First-principles data

| compound | symmetry | case | method | remark | result | experiment |
|---|---|---|---|---|---|---|
| Cr2Ag2SbS6 | C2/m | Mn substituting for Cr, 1 in 6 | PBEsol | - | total spin moment per cell 16 μB; largest local spin magnetic moment μ_spin 3.267 μB | - |
| Ir2VSe6 | C2/m | - | PBEsol | - | density of states within about 0.4 eV of the Fermi energy 0.535 states/eV per atom | - |
| Nb3S5 | P1 | Ti-on-Nb substitution (site 3 of 6), substitution level 1/12 | HSE06 | - | calculated highest occupied to lowest unoccupied eigenvalue gap 0.000 eV | - |
| Sc2SrTe4 | P2_1/m | Ba-on-Sr substitution, substitution level 1/4 | PBEsol | - | energy of substitution -0.2 eV | - |
| Li2B4O7 | I4_1cd | As-on-O substitution (site 3 of 4), substitution level 1/28 | HSE06 | - | calculated largest E_g near the Fermi energy 2.846 eV; calculated highest occupied to lowest unoccupied eigenvalue gap 2.403 eV; total spin moment per cell 1 μB; largest local spin magnetic moment μ_spin 0.255 μB | undoped Li2B4O7 (I41cd): optical gap 7.3 eV (absorption edge) |
| Zn6S5Se | Cm | neutral H interstitial, 36-atom cell | vdW-DF2 | doubtful: the moment doesn't fit the electron count, so bands are partly filled on this k-mesh | total spin moment per cell 0.889 μB; largest local spin magnetic moment μ_spin 0.219 μB | - |
| (001) ZrLu2O5 surface | Cmcm | 16.1 Å thick film | r²SCAN+D3(BJ) | - | IP 4.7 eV | - |
| Ba2H3Br | P-3m1 | - | B1WC | - | calculated largest E_g near the Fermi energy 3.088 eV; calculated highest occupied to lowest unoccupied eigenvalue gap 3.088 eV | - |
| (010) Si3Ge2Sn surface | Cm | H-terminated 4.0 Å slab | vdW-DF2 | doubtful: it includes the strain energy of another functional's geometry | surface energy referenced to the bulk and molecular H2 0.236 J/m² | - |
| (10-11) Cu2Sb3 surface | R-3c | 14.0 Å thick film | HSE06 | - | density of states within about 0.2 eV of the Fermi energy 0.340 states/eV per atom | - |
| La2InGe2 | P4/mbm | Hg substituting for In, 1 in 6 | HSE06 | doubtful: it includes the strain energy of another functional's geometry | energy of substitution 0.2 eV | - |
| IrCu2Br6 | R-3 | - | LDA | - | density of states within about 0.4 eV of the Fermi energy 0.879 states/eV per atom; spin polarisation of the electronic states near the Fermi level -17.58 %; largest local spin magnetic moment μ_spin 0.200 μB | - |
| Ga2InCa5 | Fmmm | neutral Ca self-interstitial, 32-atom supercell, referenced to the pure elements | r2SCAN | - | formation energy 0.9 eV | - |
| hexagonal V5Si3 | - | Fe-on-vanadium substitution (8-fold site), substitution level 1/20 | PBEsol | - | density of states within about 0.4 eV of the Fermi energy 0.954 states/eV per atom; spin polarisation of the electronic states near the Fermi level 0.97 %; total spin moment per cell 2.082 μB; largest local spin magnetic moment μ_spin 0.405 μB | - |
| Ru2SrO6 | P-31m | In-on-Ru substitution, with 16.7% indium | r²SCAN+D3(BJ) | doubtful: the moment doesn't fit the electron count, so bands are partly filled on this k-mesh | calculated largest E_g near the Fermi energy 0.419 eV; calculated highest occupied to lowest unoccupied eigenvalue gap 0.000 eV | undoped Ru2SrO6 (P-31m): band gap 0.4 eV (single crystal, 10 K, Ru L3 RIXS) |
| La4Mg3Ge | P4/mmm | - | PBEsol | - | elastic stiffness constant C33 49.49 GPa; elastic stiffness constant C44 29.73 GPa; Poisson's ratio ν_H in the Hill approximation 0.265; aggregate compressional wave velocity V_P 3.765 km s⁻¹; polycrystalline transverse sound velocity 2.128 km s⁻¹; Debye temperature from elastic wave velocities 230.2 K | - |
| Pd4Pt4WMo2Cr | Pmm2 | - | r2SCAN | doubtful: it includes the strain energy of another functional's geometry | formation energy from the elements -0.2 eV/atom | - |
| (001) RuW5Ta6 surface | Immm | 6.8 Å thick film | N12 | doubtful: it includes the strain energy of another functional's geometry | γ_surf 3.5 J/m² | - |
| CoNb | Pnma | - | r2SCAN | - | unit cell dimension a 5.656 Å; unit-cell edge length b 3.979 Å; lattice parameter c 5.030 Å; ρ_calc 8.908 g/cm3; average nearest-neighbour interatomic distance 2.517 Å; minimum distance between any two atoms 2.517 Å | - |
| (010) MnNaRb2O4 surface | P2_1/m | 14.9 Å thick film | CHGNet 0.3.0 (machine-learned potential) | - | γ_surf 0.3 J/m² | - |
| (110) Sn3AsTe2 surface | I4/mmm | 12.1 Å thick film | LDA | - | calculated bandgap 0.0 eV | - |
| (010) PtCs4O4 surface | C2/m | 13.2 Å thick film | r2SCAN | - | γ_surf 0.5 J/m² | - |
| Mo2TaS6 | Cm | 2D slab, number of layers: 2 | vdW-DF3-opt2 | - | work function φ 6.1 eV | - |
| (11-20) CuNaBrI surface | P3m1 | 10.8 Å thick film | HSE06 | - | calculated direct gap E_g,dir 3.269 eV | - |
| RhAl6Ge2 | P-62m | - | r²SCAN+SOC | - | density of states within about 0.2 eV of the Fermi energy 0.174 states/eV per atom | - |
| (010) Ag4Au3 surface | Immm | 4.1 Å thick film | HSE12s | doubtful | density of states within about 0.2 eV of the Fermi energy 0.295 states/eV per atom | - |
| AsOF | P2_1/c | P-on-O substitution, with 12.5% phosphorus | mBJ | - | total spin moment per cell 1 μB; largest local spin magnetic moment μ_spin 0.419 μB | - |
| Ga2In6Sb5PAs2 | Cm | - | MACE-MPA-0+D3(BJ) (machine-learned potential) | - | aggregate compressional wave velocity V_P 3.701 km s⁻¹; polycrystalline transverse sound velocity 1.874 km s⁻¹; Debye temperature from elastic wave velocities 200.1 K | - |
| (100) ordered GaP0.8Sb0.2 surface | I-4 | 4.4 Å thick film | PBEsol | - | work function φ 4.7 eV | - |
| (100) CrNb2TaN2 surface | P4/nmm | 6.1 Å thick film | r2SCAN | - | calculated bandgap 0.0 eV | - |
| (11-20) rhombohedral NiLaO3 surface | - | 10.8 Å thick film | PBEsol | - | density of states within about 0.2 eV of the Fermi energy 0.436 states/eV per atom | - |
| (110) RhMnTiHf surface | P4mm | 4.4 Å thick film | r2SCAN | doubtful | γ_surf 1.9 J/m² | - |